Calculated properties

crystal & space group & system & experiment & functional & volume [Å³ per atom] \\
\hline
AgAsSc$_2$Se$_2$ & #119 & +2% uniaxial strain along [100] & - & HSE06 hybrid DFT & 28.1 \\
In2Ga3AsP4 & R3m & - & - & r2SCAN meta-GGA & 22.9 \\
PtRu & R-3m & - & - & PET-OMat-S (machine-learned potential) & 14.6 \\
Mo$_5$Ta$_3$ & #69 & - & - & HSE06 hybrid DFT & 16.2 \\
CsNaLi4AsP & Pmm2 & - & - & DFT (PBEsol) & 22.5 \\
GaAl3As4 & P3m1 & - & - & DFT-LDA & 22.3 \\
cassiterite (tin(IV) oxide) & - & +2.4% uniaxial strain along [001] & unstrained SnO2 (P42/mnm): volume 11.92 Å³/atom (diffraction) & mBEEF & 12.3 \\
Au$_3$Ca$_2$Sr & #123 & - & - & HSE06 hybrid DFT & 25.6 \\
Al$_3$PtRu$_2$ & #10 & - & - & MACE-MPA-0 (machine-learned potential) & 13.7 \\
Ir$_3$LaTi$_2$ & #123 & - & - & DFT (PBEsol) & 16.7 \\
AgAu & #129 & - & - & rev-vdW-DF2 & 17.3 \\
Cu$_4$HfPd & #216 & - & - & HSE06 hybrid DFT & 13.6 \\
In3Al3P2Sb4 & P3m1 & - & - & HISS & 28.5 \\
dibismuth triselenide & #11 & -3% biaxial strain in the (100) plane & unstrained Bi2Se3 (R-3m): volume 28.38 Å³/atom (diffraction) & r2SCAN+SOC & 31.2 \\
KRhS2 & P-3m1 & - & - & OFR2 & 19.8 \\
GaGe$_2$In$_2$S$_6$Sc & #5 & - & - & HSE06 hybrid DFT & 22.1 \\
aluminum orthoarsenate & #216 & - & AlAsO4 (P3121): volume 13.63 Å³/atom (293 K, diffraction) & BLYP & 20.9 \\
AlGaPo$_4$Sr & #23 & - & - & DFT (PBEsol) & 34.2 \\
Mo3Ir & Pm-3n & -2% uniaxial strain along [111] & - & PET-OMat-S (machine-learned potential) & 15.4 \\
CaLaRhPt & Amm2 & - & - & r2SCAN meta-GGA & 23.3 \\
B$_2$HfZr & #38 & - & - & r2SCAN meta-GGA & 13.2 \\
AgPd$_2$Zn & #225 & at 8 GPa & - & BEEF-vdW & 15.1 \\
CdFCl & R-3m & - & - & SevenNet-0+D3(BJ) (machine-learned potential) & 19.7 \\
BaGa$_4$In$_4$Sr$_3$ & #6 & - & - & PET-OMat-S (machine-learned potential) & 28.3 \\
HfSnS2Te2 & P3m1 & +2% uniaxial strain along [11-20] & - & HSE06+D3(BJ) & 25.8 \\
In$_6$PSb$_5$ & #21 & - & - & DFT (PBEsol) & 32.9 \\
AuCu$_2$In$_6$Pd$_3$ & #148 & - & - & HSE06 hybrid DFT & 20.5 \\
F$_6$GeHg & #148 & - & - & PBEsol+D3 & 12.8 \\
BaCa$_3$S$_4$ & #65 & - & - & HSE06 hybrid DFT & 25.6 \\
CdSe$_4$TeZn$_4$ & #160 & at 2 GPa & - & Stillinger-Weber (force field) & 24.1 \\
Cd$_3$HgS$_3$Te & #25 & - & - & r2SCAN meta-GGA & 27.7 \\
CdCu$_2$PbSTe$_3$ & #8 & - & - & DFT (PBEsol) & 27.8 \\